- Zr₄Ta₄SiGe₃ (#38): DFT-r2SCAN atomic volume 18.5 Å3/atom
- CsMgAgSe₂ (#67): PET-OMAD-S+D3(BJ) (machine-learned potential) atomic volume 26.9 Å3/atom
- AgScSnO4 (I-4): MS1 atomic volume 18.4 Å3/atom
- TaIrSi (F-43m): rSCAN atomic volume 17.3 Å3/atom [lab value: TaIrSi (Pnma): volume = 14.64 Å³/atom (diffraction)]
- Sr₃CaNi₄C₄ (#121): DFT-HSE06 atomic volume 17.3 Å3/atom
- InAlB₂N₄ (#6): MS1 atomic volume 9.1 Å3/atom
- K₂ThBr₆ (#162), +2% [112̄0] uniaxial strain: rev-vdW-DF2 atomic volume 39.8 Å3/atom
- AgSn₂ (#225), (111) biaxial strain, ε = +0.8%: r2SCAN+SOC atomic volume 25.4 Å3/atom
- BaCaCuAl (#160): PET-OMat-S (machine-learned potential) atomic volume 33.3 Å3/atom
- ordered Al₀.₅Ga₀.₅ (#8): vdW-DF3-opt2 atomic volume 22.4 Å3/atom
- TaCuRhZn (#119): DFT-PBEsol atomic volume 14.0 Å3/atom
- SiSn (Pmma): MACE-MPA-0 (machine-learned potential) atomic volume 27.2 Å3/atom